1. HfSiO4 in Cmmm: LDA hole mass (harmonic mean over directions) 1.608 m_e, shear modulus (Hill average) 141.7 GPa, Young's modulus (Hill average) 362.2 GPa; vs expt.: HfSiO4 (I41/amd): Young's modulus = 297 GPa (powder, nanoindentation)